Relaxed structures from a DFT study of Li on Mg's site in MgF2 (P42/mnm)

They can include metastable forms and reference structures, such as a clean host or a free molecule. Learned potentials proposed many of the starting structures, and made any amorphous part.

A periodic cell (F52LiMg25, charge +1), relaxed in HSE06:
78
Lattice="9.2388 0 -3.0447 0 4.6194 -9.1341 4.6194 9.2388 0" pbc="T T T"
F 8.359 5.551 -10.661
Mg 6.908 6.981 -10.672
F 10.174 8.322 -10.673
F 8.345 10.124 -10.658
F 10.18 12.962 -10.687
Mg 11.53 11.534 -10.649
F 6.045 6.022 -9.165
F 10.649 6.028 -9.152
F 7.86 12.458 -9.159
F 12.477 12.475 -9.17
Mg 4.646 4.618 -9.146
Mg 9.256 4.633 -9.109
F 1.373 5.99 -9.069
F 3.217 7.836 -9.142
F 7.85 7.834 -9.148
Mg 9.26 9.22 -9.135
Mg 4.623 9.251 -9.147
F 10.647 10.639 -9.137
F 6.02 10.659 -9.134
F 5.544 3.719 -7.621
F 0.943 3.75 -7.62
F 3.716 5.54 -7.639
F 8.325 5.516 -7.611
Mg 6.937 6.935 -7.618
Mg 2.367 6.971 -7.577
F 5.529 8.341 -7.631
F 10.162 8.323 -7.613
F 8.348 10.133 -7.624
F 3.715 10.18 -7.641
F 12.961 10.164 -7.63
Mg 6.993 11.536 -7.633
Mg 11.552 11.55 -7.614
F 3.23 3.228 -6.106
F 7.847 3.187 -6.07
Mg 4.623 4.633 -6.102
Mg 9.226 4.603 -6.084
F 6.018 6.031 -6.101
F 10.629 6.002 -6.118
F 7.85 7.836 -6.094
F 3.238 7.865 -6.077
Mg 9.244 9.234 -6.093
Mg 4.642 9.264 -6.11
F 10.638 10.639 -6.089
F 6.021 10.679 -6.124
Mg 2.316 2.316 -4.58
Mg 6.874 2.332 -4.562
F 0.907 3.703 -4.564
F 5.519 3.734 -4.571
F 10.153 3.688 -4.554
F 3.705 5.545 -4.583
F 8.338 5.527 -4.564
Mg 2.314 6.934 -4.575
Mg 6.931 6.931 -4.577
Mg 11.501 6.897 -4.619
F 10.152 8.328 -4.556
F 5.543 8.351 -4.585
F 8.324 10.148 -4.573
F 12.924 10.116 -4.573
F 3.221 3.228 -3.058
F 7.848 3.208 -3.061
Mg 4.607 4.648 -3.059
F 10.651 6.032 -3.053
F 12.495 7.879 -3.127
Mg 4.613 9.232 -3.086
F 1.39 1.392 -3.025
F 6.008 1.409 -3.036
Mg 9.245 4.617 -3.048
F 6.017 6.033 -3.047
F 3.218 7.84 -3.043
F 7.824 7.845 -3.031
Mg 9.222 9.248 -3.049
F 3.688 0.906 -1.507
Mg 2.337 2.333 -1.545
F 5.522 3.743 -1.537
F 3.694 5.546 -1.522
Mg 6.958 6.888 -1.523
F 5.509 8.317 -1.535
Li 0.009 0.003 -0.008

A periodic cell (F52LiMg25, net moment 1 μB), relaxed in DD-RSH-CAM:
78
Lattice="9.2388 0 -3.0447 0 4.6194 -9.1341 4.6194 9.2388 0" pbc="T T T"
Mg 6.938 6.896 -10.66
F 10.162 8.389 -10.653
F 8.356 10.159 -10.66
F 10.185 12.922 -10.678
F 8.295 5.524 -10.625
Mg 11.421 11.411 -10.505
Mg 9.227 4.604 -9.206
F 10.652 6.042 -9.165
Mg 4.617 4.625 -9.123
Li 0.266 4.884 -9.135
F 6.001 6.03 -9.129
F 1.505 6.143 -9.144
F 7.8 7.83 -9.128
F 3.259 7.89 -9.14
Mg 4.658 9.235 -9.13
Mg 9.183 9.203 -9.116
F 6.032 10.641 -9.135
F 7.866 12.444 -9.134
F 12.403 12.392 -9.13
F 10.586 10.588 -9.03
F 0.917 3.685 -7.586
F 5.527 3.71 -7.609
F 3.74 5.533 -7.598
F 8.304 5.492 -7.642
Mg 6.918 6.911 -7.607
Mg 2.337 6.957 -7.624
F 5.523 8.349 -7.588
F 10.116 8.312 -7.603
F 8.303 10.125 -7.601
F 12.949 10.129 -7.592
F 3.703 10.19 -7.628
Mg 11.546 11.532 -7.556
Mg 6.916 11.575 -7.608
F 10.595 5.972 -6.201
F 3.231 3.202 -6.077
F 7.814 3.208 -6.071
Mg 4.626 4.608 -6.083
Mg 9.197 4.581 -6.132
F 6.031 6.019 -6.079
F 7.837 7.818 -6.083
F 3.219 7.864 -6.103
Mg 9.224 9.237 -6.091
Mg 4.638 9.251 -6.06
F 6.033 10.634 -6.08
F 10.619 10.632 -6.071
Mg 11.424 6.794 -4.723
Mg 2.303 2.312 -4.569
F 0.875 3.693 -4.596
F 5.532 3.708 -4.563
F 10.169 3.772 -4.584
F 3.727 5.528 -4.568
F 8.363 5.536 -4.575
Mg 2.309 6.929 -4.627
Mg 6.924 6.929 -4.561
F 8.338 10.122 -4.564
F 12.924 10.145 -4.596
Mg 6.943 2.275 -4.546
F 5.518 8.331 -4.545
F 10.178 8.299 -4.546
F 3.223 3.235 -3.052
Mg 4.644 4.621 -3.052
Mg 9.223 4.603 -3.051
F 3.165 7.788 -3.052
F 7.86 7.816 -3.052
F 1.424 1.426 -3.041
F 6.013 1.383 -3.04
F 7.826 3.219 -3.039
F 6.046 6.011 -3.046
F 10.695 6.071 -3.048
F 12.571 7.943 -3.047
Mg 4.618 9.234 -2.978
Mg 9.222 9.236 -3.043
F 5.543 8.306 -1.559
F 3.745 0.899 -1.524
Mg 2.337 2.337 -1.531
F 5.525 3.723 -1.53
F 3.706 5.572 -1.505
Mg 6.919 6.956 -1.517

A periodic cell (F52LiMg25, charge -1), relaxed in DD-RSH-CAM:
78
Lattice="9.2388 0 -3.0447 0 4.6194 -9.1341 4.6194 9.2388 0" pbc="T T T"
Mg 6.953 6.909 -10.659
F 8.332 10.151 -10.662
Mg 11.579 11.573 -10.672
F 8.304 5.559 -10.583
F 10.135 8.348 -10.649
F 10.14 12.96 -10.649
Mg 9.241 4.621 -9.197
Li 0.009 4.63 -9.133
Mg 4.609 4.62 -9.133
F 6.005 6.037 -9.12
F 10.655 6.036 -9.114
F 1.442 6.064 -9.133
F 3.225 7.841 -9.131
F 7.82 7.858 -9.12
Mg 4.625 9.237 -9.128
Mg 9.231 9.257 -9.139
F 6.044 10.618 -9.132
F 10.646 10.652 -9.139
F 7.857 12.433 -9.13
F 12.45 12.442 -9.117
F 5.527 3.721 -7.613
F 3.725 5.516 -7.597
F 8.339 5.532 -7.616
Mg 2.282 6.906 -7.625
Mg 6.931 6.927 -7.616
F 5.525 8.33 -7.596
F 10.139 8.346 -7.615
F 3.724 10.131 -7.598
F 8.332 10.149 -7.609
F 12.952 10.134 -7.607
Mg 11.556 11.547 -7.614
Mg 6.904 11.569 -7.612
F 0.941 3.686 -7.537
F 3.238 3.195 -6.073
F 7.824 3.235 -6.104
Mg 4.627 4.609 -6.086
Mg 9.245 4.625 -6.107
F 6.03 6.023 -6.087
F 10.65 6.033 -6.085
F 3.212 7.824 -6.093
F 7.832 7.834 -6.091
Mg 4.618 9.232 -6.071
Mg 9.236 9.248 -6.092
F 6.039 10.623 -6.075
F 10.625 10.661 -6.105
Mg 2.307 2.31 -4.564
Mg 6.959 2.289 -4.567
F 0.911 3.723 -4.572
F 5.531 3.708 -4.569
F 10.139 3.726 -4.58
F 3.724 5.511 -4.563
F 8.338 5.526 -4.582
Mg 2.312 6.929 -4.566
Mg 6.931 6.93 -4.563
Mg 11.581 6.951 -4.552
F 5.524 8.325 -4.562
F 10.138 8.341 -4.582
F 8.336 10.136 -4.565
F 12.924 10.174 -4.64
F 1.412 1.415 -3.061
Mg 9.238 4.619 -3.05
F 6.042 6 -3.058
F 3.209 7.822 -3.063
F 7.859 7.819 -3.059
F 6.006 1.423 -3.048
F 3.216 3.205 -3.039
F 7.818 3.24 -3.046
Mg 4.631 4.6 -3.039
F 10.636 6.015 -3.047
F 12.418 7.792 -3.046
Mg 4.622 9.236 -2.982
Mg 9.254 9.237 -3.045
F 5.562 8.301 -1.597
F 3.722 0.896 -1.529
Mg 2.284 2.284 -1.506
F 5.531 3.706 -1.516
F 3.728 5.508 -1.529
Mg 6.91 6.949 -1.519

A periodic cell (F52LiMg25, net moment 1 μB), relaxed in DD-RSH-CAM with forces of up to 0.12 eV/Å left:
78
Lattice="9.2388 0 -3.0447 0 4.6194 -9.1341 4.6194 9.2388 0" pbc="T T T"
Mg 6.946 6.901 -10.66
F 10.16 8.286 -10.666
F 8.339 10.133 -10.651
F 10.118 12.961 -10.651
F 8.316 5.547 -10.623
Mg 11.523 11.518 -10.647
Mg 9.246 4.63 -9.203
Mg 4.634 4.626 -9.136
F 1.293 5.917 -9.13
F 6.005 6.04 -9.127
F 10.703 6.075 -9.126
F 3.169 7.789 -9.13
F 7.817 7.848 -9.13
Mg 9.217 9.238 -9.123
Mg 4.643 9.257 -9.127
F 6.04 10.64 -9.142
F 10.638 10.622 -9.123
F 12.442 12.434 -9.139
F 7.852 12.474 -9.141
F 0.934 3.711 -7.582
F 5.525 3.737 -7.618
F 8.345 5.529 -7.633
F 3.685 5.562 -7.627
Mg 6.937 6.928 -7.618
F 5.501 8.324 -7.6
F 10.139 8.331 -7.609
F 3.697 10.086 -7.592
F 8.33 10.152 -7.613
F 12.988 10.165 -7.58
Mg 11.561 11.547 -7.61
Mg 6.92 11.589 -7.636
Mg 11.555 6.929 -7.548
Mg 2.443 7.067 -7.453
F 3.242 3.226 -6.11
F 7.831 3.224 -6.1
Mg 4.639 4.619 -6.088
Mg 9.225 4.608 -6.12
F 6.026 6.039 -6.094
F 10.645 5.994 -6.074
F 7.833 7.84 -6.1
Mg 9.238 9.251 -6.094
F 6.049 10.654 -6.109
F 10.636 10.655 -6.101
F 3.268 7.886 -5.974
Mg 4.667 9.278 -6.043
Mg 2.319 2.328 -4.625
Mg 6.951 2.282 -4.569
F 0.915 3.729 -4.589
F 5.561 3.731 -4.58
F 10.164 3.667 -4.555
F 3.748 5.546 -4.574
F 8.342 5.508 -4.587
Mg 6.946 6.947 -4.571
F 10.124 8.324 -4.582
F 8.336 10.15 -4.57
F 12.943 10.167 -4.59
Mg 11.526 6.897 -4.547
F 5.56 8.366 -4.536
F 3.277 3.27 -3.151
Mg 4.685 4.652 -3.064
F 6.063 6.028 -3.052
F 7.864 7.828 -3.053
Mg 9.248 9.231 -3.057
F 5.997 1.415 -3.044
F 1.464 1.47 -3.049
F 7.83 3.216 -3.042
Mg 9.208 4.614 -3.048
F 10.601 5.963 -3.035
F 12.35 7.703 -3.031
F 3.211 7.814 -3.008
Li 13.595 8.978 -3.042
Mg 4.638 9.254 -2.968
Mg 2.446 2.449 -1.675
F 5.564 8.329 -1.552
F 3.678 0.94 -1.507
F 5.507 3.699 -1.518
F 3.705 5.466 -1.529
Mg 6.926 6.964 -1.522

A periodic cell (F52LiMg25, charge +1), relaxed in DD-RSH-CAM:
78
Lattice="9.2388 0 -3.0447 0 4.6194 -9.1341 4.6194 9.2388 0" pbc="T T T"
F 8.342 5.516 -10.662
Mg 6.884 6.977 -10.67
F 10.169 8.32 -10.675
F 8.363 10.116 -10.657
F 10.152 12.953 -10.673
Mg 11.521 11.526 -10.627
F 1.381 5.991 -9.151
F 6.037 6.032 -9.159
F 10.644 6.02 -9.162
F 7.844 7.814 -9.158
Mg 4.635 4.626 -9.144
Mg 9.244 4.62 -9.095
F 3.207 7.83 -9.149
Mg 9.261 9.208 -9.134
Mg 4.612 9.255 -9.144
F 10.652 10.634 -9.122
F 6.036 10.658 -9.147
F 7.848 12.447 -9.149
F 12.461 12.461 -9.149
F 0.904 3.728 -7.62
F 5.529 3.724 -7.62
F 3.715 5.537 -7.639
F 8.336 5.515 -7.61
Mg 6.933 6.933 -7.617
Mg 2.35 6.955 -7.598
F 10.156 8.322 -7.611
F 5.524 8.35 -7.637
F 8.355 10.118 -7.624
F 3.708 10.16 -7.63
F 12.965 10.156 -7.63
Mg 6.985 11.513 -7.633
Mg 11.545 11.55 -7.602
F 3.212 3.224 -6.121
F 7.836 3.202 -6.073
Mg 4.617 4.638 -6.104
Mg 9.233 4.615 -6.084
F 6.025 6.037 -6.099
F 10.646 6.022 -6.105
F 3.221 7.845 -6.09
F 7.843 7.83 -6.096
Mg 9.25 9.229 -6.091
Mg 4.634 9.251 -6.112
F 10.656 10.643 -6.073
F 6.033 10.664 -6.12
Mg 2.323 2.317 -4.593
Mg 6.881 2.355 -4.561
F 0.902 3.71 -4.564
F 5.513 3.749 -4.571
F 10.16 3.709 -4.565
F 3.711 5.546 -4.583
F 8.344 5.517 -4.559
Mg 2.314 6.934 -4.576
Mg 6.935 6.934 -4.578
Mg 11.517 6.912 -4.599
F 10.153 8.33 -4.556
F 5.531 8.351 -4.586
F 8.339 10.143 -4.575
F 12.964 10.137 -4.573
F 3.216 3.233 -3.072
Mg 9.256 4.612 -3.051
Mg 4.606 4.66 -3.061
Mg 4.625 9.246 -3.101
Mg 9.232 9.242 -3.051
F 1.406 1.405 -3.045
F 6.02 1.42 -3.046
F 7.832 3.209 -3.048
F 10.662 6.039 -3.046
F 6.024 6.053 -3.037
F 3.223 7.848 -3.033
F 7.831 7.835 -3.036
F 12.488 7.88 -3.045
Mg 2.347 2.342 -1.567
F 3.715 0.915 -1.522
F 5.505 3.751 -1.538
F 3.699 5.548 -1.52
Mg 6.984 6.89 -1.524
F 5.525 8.351 -1.534
Li 0.011 0.004 -0.005

A periodic cell (F52LiMg25, charge +1, net moment 2 μB), relaxed in DD-RSH-CAM:
78
Lattice="9.2388 0 -3.0447 0 4.6194 -9.1341 4.6194 9.2388 0" pbc="T T T"
F 8.32 5.521 -10.68
Mg 6.935 6.9 -10.672
F 10.186 8.324 -10.691
F 8.373 10.152 -10.652
F 10.173 12.93 -10.689
Mg 11.392 11.394 -10.498
Mg 9.234 4.612 -9.219
F 1.383 6.008 -9.152
F 10.695 6.077 -9.185
F 6.027 10.652 -9.153
F 12.399 12.391 -9.157
F 7.865 12.477 -9.152
Mg 4.654 4.622 -9.138
F 6.005 6.036 -9.146
F 3.195 7.823 -9.149
F 7.801 7.825 -9.148
Mg 4.66 9.242 -9.14
Mg 9.182 9.191 -9.111
F 10.592 10.565 -9.021
F 8.314 5.494 -7.665
F 3.697 5.571 -7.651
F 0.912 3.718 -7.648
F 5.53 3.727 -7.619
Mg 6.928 6.918 -7.617
F 5.49 8.338 -7.604
F 10.118 8.301 -7.603
F 8.307 10.131 -7.614
F 3.678 10.162 -7.643
F 12.986 10.165 -7.574
Mg 11.553 11.536 -7.558
Mg 6.931 11.587 -7.642
Mg 2.474 7.09 -7.473
F 10.601 5.94 -6.198
F 3.234 3.237 -6.125
F 7.828 3.201 -6.071
Mg 4.638 4.623 -6.096
Mg 9.19 4.572 -6.149
F 6.028 6.038 -6.097
F 7.84 7.829 -6.098
Mg 9.229 9.244 -6.098
F 10.634 10.631 -6.07
F 6.04 10.667 -6.124
F 3.267 7.927 -5.997
Mg 4.678 9.295 -6.045
Mg 11.394 6.778 -4.722
Mg 2.315 2.331 -4.637
Mg 6.937 2.28 -4.553
F 0.882 3.703 -4.621
F 5.561 3.736 -4.581
F 10.19 3.705 -4.552
F 8.378 5.529 -4.591
F 3.75 5.566 -4.592
Mg 2.314 6.934 -4.575
Mg 6.939 6.949 -4.578
F 8.338 10.14 -4.576
F 8.337 0.91 -4.547
F 10.171 8.296 -4.544
F 5.553 8.374 -4.529
F 3.276 3.302 -3.174
Mg 9.208 4.626 -3.055
Mg 4.686 4.676 -3.084
Mg 9.214 9.245 -3.057
F 6.002 1.39 -3.042
F 1.469 1.476 -3.038
F 7.841 3.215 -3.042
F 6.066 6.042 -3.047
F 10.672 6.045 -3.046
F 3.173 7.79 -3.01
F 7.863 7.831 -3.049
F 12.485 7.86 -3.043
Mg 4.634 9.255 -2.976
Mg 2.475 2.473 -1.697
F 3.695 0.937 -1.506
F 5.495 3.715 -1.543
F 3.682 5.544 -1.504
Mg 6.934 6.967 -1.523
F 5.548 8.346 -1.515
Li 0.006 0.003 -0.007

A periodic cell (F52LiMg25, charge +1), relaxed in HSE06:
78
Lattice="9.2388 0 -3.0447 0 4.6194 -9.1341 4.6194 9.2388 0" pbc="T T T"
F 8.271 5.467 -10.691
Mg 6.875 6.95 -10.672
F 10.148 8.277 -10.696
F 8.368 10.135 -10.657
F 10.167 12.95 -10.678
Mg 11.495 11.495 -10.585
F 1.368 5.974 -9.265
F 10.628 6.015 -9.178
F 3.202 7.833 -9.152
F 7.847 7.803 -9.167
F 6.035 10.646 -9.16
Mg 4.639 4.615 -9.139
Mg 9.239 4.591 -9.14
F 6.008 6.029 -9.145
Mg 4.629 9.246 -9.137
Mg 9.241 9.198 -9.134
F 10.633 10.6 -9.098
F 7.869 12.45 -9.142
F 12.447 12.446 -9.134
F 5.538 3.715 -7.615
F 3.683 5.525 -7.646
F 8.33 5.521 -7.633
Mg 6.934 6.926 -7.617
Mg 2.358 6.958 -7.589
F 5.531 8.337 -7.624
F 10.152 8.308 -7.609
F 8.335 10.126 -7.623
F 3.709 10.168 -7.632
F 12.959 10.161 -7.619
Mg 6.949 11.531 -7.634
Mg 11.549 11.546 -7.589
F 5.516 12.944 -7.644
F 3.215 3.237 -6.125
F 7.845 3.217 -6.08
Mg 4.622 4.63 -6.102
Mg 9.23 4.617 -6.104
F 6.015 6.033 -6.099
F 10.645 6.007 -6.107
F 7.853 7.834 -6.096
F 3.222 7.861 -6.088
Mg 4.638 9.25 -6.091
Mg 9.245 9.238 -6.093
F 6.023 10.65 -6.115
F 10.654 10.63 -6.07
Mg 2.319 2.321 -4.606
Mg 6.918 2.337 -4.561
F 0.909 3.706 -4.576
F 5.533 3.741 -4.571
F 10.159 3.7 -4.563
F 8.337 5.53 -4.571
F 3.716 5.559 -4.586
Mg 2.314 6.934 -4.575
Mg 6.934 6.941 -4.578
Mg 11.509 6.91 -4.606
F 5.538 8.346 -4.562
F 8.33 10.152 -4.579
F 8.354 0.924 -4.549
F 10.184 8.342 -4.549
F 1.421 1.421 -3.061
F 5.999 1.417 -3.053
F 3.235 3.267 -3.096
Mg 9.239 4.621 -3.058
Mg 4.626 4.669 -3.061
Mg 4.63 9.275 -3.056
Mg 9.228 9.252 -3.055
F 7.833 3.22 -3.034
F 10.665 6.035 -3.043
F 6.021 6.064 -3.028
F 7.86 7.838 -3.05
F 3.239 7.853 -3.016
F 12.499 7.895 -2.929
Mg 2.373 2.372 -1.609
F 3.701 0.917 -1.517
F 5.499 3.732 -1.538
F 3.72 5.591 -1.498
Mg 6.992 6.917 -1.523
F 5.596 8.398 -1.506
Li 0.007 0.003 -0.008

A periodic cell (F52LiMg25, net moment 1 μB), relaxed in HSE06 with forces of up to 0.14 eV/Å left:
78
Lattice="9.2388 0 -3.0447 0 4.6194 -9.1341 4.6194 9.2388 0" pbc="T T T"
F 8.278 5.495 -10.661
Mg 6.927 6.91 -10.665
F 10.17 8.368 -10.657
F 8.354 10.168 -10.664
F 10.186 12.95 -10.677
Mg 11.497 11.491 -10.569
Mg 9.228 4.601 -9.195
F 10.63 6.021 -9.157
Mg 4.615 4.623 -9.127
Li 0.194 4.804 -9.136
F 5.999 6.029 -9.132
F 1.442 6.084 -9.14
F 7.825 7.831 -9.14
F 3.242 7.866 -9.138
Mg 4.652 9.226 -9.128
Mg 9.212 9.221 -9.13
F 6.047 10.609 -9.134
F 10.617 10.614 -9.082
F 7.865 12.443 -9.134
F 12.441 12.43 -9.122
F 5.537 3.71 -7.611
F 3.719 5.532 -7.601
F 8.312 5.505 -7.639
Mg 2.311 6.932 -7.629
Mg 6.927 6.916 -7.61
F 5.532 8.33 -7.59
F 10.132 8.318 -7.609
F 8.314 10.135 -7.607
F 12.946 10.136 -7.59
F 3.724 10.188 -7.631
Mg 11.552 11.541 -7.578
Mg 6.922 11.554 -7.614
F 5.512 12.906 -7.617
F 3.224 3.211 -6.085
F 7.833 3.212 -6.068
Mg 4.622 4.611 -6.086
Mg 9.22 4.602 -6.117
F 6.027 6.011 -6.083
F 10.62 5.996 -6.144
F 7.847 7.825 -6.084
F 3.215 7.856 -6.105
Mg 4.627 9.243 -6.067
Mg 9.232 9.238 -6.089
F 6.025 10.625 -6.085
F 10.62 10.637 -6.077
Mg 11.498 6.875 -4.658
Mg 2.298 2.307 -4.567
F 0.888 3.695 -4.591
F 5.53 3.703 -4.563
F 10.173 3.752 -4.579
F 3.716 5.534 -4.568
F 8.357 5.548 -4.572
Mg 2.306 6.927 -4.607
Mg 6.927 6.927 -4.561
F 8.322 10.136 -4.566
F 12.902 10.115 -4.563
Mg 6.929 2.29 -4.547
F 5.521 8.32 -4.546
F 10.18 8.328 -4.542
Mg 9.243 4.617 -3.052
F 3.198 7.822 -3.062
F 1.396 1.405 -3.038
F 5.99 1.406 -3.042
F 3.213 3.231 -3.045
F 7.838 3.227 -3.041
Mg 4.627 4.62 -3.047
F 6.038 6.001 -3.044
F 10.686 6.065 -3.047
F 7.851 7.829 -3.042
F 12.573 7.949 -3.045
Mg 4.613 9.225 -2.988
Mg 9.22 9.247 -3.041
F 3.717 0.905 -1.519
Mg 2.31 2.314 -1.518
F 5.528 3.709 -1.53
F 3.725 5.572 -1.497
Mg 6.923 6.935 -1.513
F 5.515 8.286 -1.527

A periodic cell (F52LiMg25, charge +1, net moment 2 μB), relaxed in HSE06:
78
Lattice="9.2388 0 -3.0447 0 4.6194 -9.1341 4.6194 9.2388 0" pbc="T T T"
F 8.276 5.488 -10.68
Mg 6.892 6.928 -10.664
F 10.157 8.276 -10.69
F 8.352 10.132 -10.653
F 10.169 12.95 -10.678
Mg 11.481 11.497 -10.588
Mg 9.242 4.616 -9.162
F 10.646 6.036 -9.153
F 7.833 7.815 -9.152
Mg 4.647 4.614 -9.13
F 1.359 5.954 -9.138
F 6.003 6.031 -9.137
F 3.2 7.824 -9.136
Mg 4.64 9.247 -9.129
Mg 9.23 9.203 -9.126
F 10.63 10.596 -9.093
F 6.029 10.653 -9.141
F 7.888 12.448 -9.141
F 12.459 12.434 -9.149
F 5.548 3.716 -7.609
F 0.966 3.766 -7.646
F 3.702 5.533 -7.629
F 8.316 5.507 -7.633
Mg 6.928 6.922 -7.609
F 5.513 8.334 -7.608
F 10.141 8.307 -7.602
F 8.32 10.126 -7.619
F 3.701 10.175 -7.633
F 12.969 10.158 -7.587
Mg 11.553 11.537 -7.59
Mg 6.963 11.559 -7.631
Mg 2.397 6.981 -7.537
F 3.236 3.228 -6.102
F 7.846 3.191 -6.064
Mg 4.632 4.623 -6.09
Mg 9.22 4.595 -6.108
F 6.019 6.028 -6.088
F 10.628 5.979 -6.119
F 7.845 7.831 -6.091
Mg 9.23 9.239 -6.092
Mg 4.651 9.268 -6.066
F 10.626 10.633 -6.08
F 6.017 10.672 -6.12
F 3.24 7.883 -6.049
Mg 2.311 2.321 -4.598
Mg 6.891 2.305 -4.556
F 0.9 3.701 -4.588
F 5.539 3.735 -4.562
F 8.343 5.519 -4.571
F 3.723 5.555 -4.577
Mg 2.312 6.931 -4.559
Mg 6.936 6.935 -4.569
Mg 11.478 6.884 -4.621
F 10.16 8.325 -4.551
F 8.318 10.145 -4.568
F 10.156 3.665 -4.541
F 5.55 8.353 -4.545
F 12.901 10.108 -4.537
F 3.239 3.265 -3.093
Mg 4.637 4.665 -3.058
F 1.413 1.428 -3.034
F 5.981 1.41 -3.04
F 7.832 3.201 -3.041
Mg 9.222 4.612 -3.049
F 10.652 6.02 -3.04
F 6.027 6.05 -3.025
F 3.224 7.827 -3.015
F 7.86 7.827 -3.043
F 12.477 7.861 -3.038
Mg 4.633 9.243 -3.015
Mg 9.219 9.242 -3.05
Li 13.836 9.223 -3.041
Mg 2.395 2.37 -1.603
F 3.696 0.909 -1.506
F 5.5 3.723 -1.528
F 3.698 5.563 -1.49
Mg 6.965 6.936 -1.513
F 5.595 8.39 -1.49

A periodic cell (F52LiMg25, charge +1), relaxed in DD-RSH-CAM:
78
Lattice="9.2388 0 -3.0447 0 4.6194 -9.1341 4.6194 9.2388 0" pbc="T T T"
F 8.319 5.519 -10.679
Mg 6.934 6.899 -10.672
F 10.186 8.324 -10.691
F 8.373 10.151 -10.652
F 10.173 12.931 -10.69
Mg 11.392 11.394 -10.498
Mg 9.234 4.612 -9.219
F 10.695 6.077 -9.184
F 6.026 10.653 -9.153
F 12.398 12.39 -9.158
F 7.866 12.477 -9.152
Mg 4.654 4.622 -9.138
F 1.382 6.01 -9.121
F 6.004 6.037 -9.146
F 3.196 7.822 -9.15
F 7.802 7.824 -9.148
Mg 4.66 9.242 -9.14
Mg 9.182 9.191 -9.11
F 10.592 10.566 -9.021
F 8.314 5.493 -7.665
F 3.697 5.57 -7.651
F 0.912 3.718 -7.647
F 5.531 3.728 -7.619
Mg 6.928 6.918 -7.617
F 5.49 8.338 -7.604
F 10.118 8.301 -7.603
F 8.306 10.13 -7.614
F 3.677 10.162 -7.643
F 12.986 10.165 -7.574
Mg 11.553 11.536 -7.558
Mg 6.931 11.587 -7.642
Mg 2.475 7.09 -7.473
F 10.6 5.94 -6.199
F 3.234 3.236 -6.125
F 7.828 3.2 -6.072
Mg 4.639 4.623 -6.096
Mg 9.19 4.572 -6.15
F 6.028 6.039 -6.097
F 7.84 7.828 -6.098
Mg 9.229 9.245 -6.099
F 10.634 10.631 -6.07
F 6.039 10.667 -6.123
F 3.267 7.927 -5.996
Mg 4.678 9.296 -6.045
Mg 11.393 6.777 -4.722
Mg 2.315 2.331 -4.637
Mg 6.937 2.28 -4.553
F 0.882 3.702 -4.621
F 5.562 3.737 -4.58
F 10.191 3.706 -4.552
F 8.378 5.529 -4.591
F 3.75 5.566 -4.592
Mg 2.315 6.934 -4.575
Mg 6.94 6.949 -4.578
F 8.337 10.139 -4.576
F 8.337 0.91 -4.548
F 10.171 8.297 -4.544
F 5.554 8.374 -4.529
F 3.276 3.302 -3.174
Mg 9.208 4.625 -3.055
Mg 4.686 4.676 -3.084
F 12.486 7.858 -3.074
Mg 9.214 9.245 -3.057
F 6.002 1.39 -3.043
F 1.469 1.477 -3.037
F 7.842 3.214 -3.042
F 6.066 6.043 -3.046
F 10.672 6.045 -3.045
F 3.173 7.79 -3.011
F 7.863 7.83 -3.049
Mg 4.634 9.255 -2.976
Mg 2.475 2.473 -1.697
F 3.694 0.937 -1.505
F 5.495 3.716 -1.543
F 3.682 5.544 -1.504
Mg 6.934 6.968 -1.523
F 5.549 8.348 -1.516
Li 0.006 0.003 -0.008
